Benchmark for Sr3Co2O4Cl2 (I4/mmm)

Lattice constant c: calculated: r²SCAN 22.65 Å | measured: 22.282 Å (298 K)
Lattice constant a: calculated: r²SCAN 3.924 Å | measured: 4.007 Å (298 K)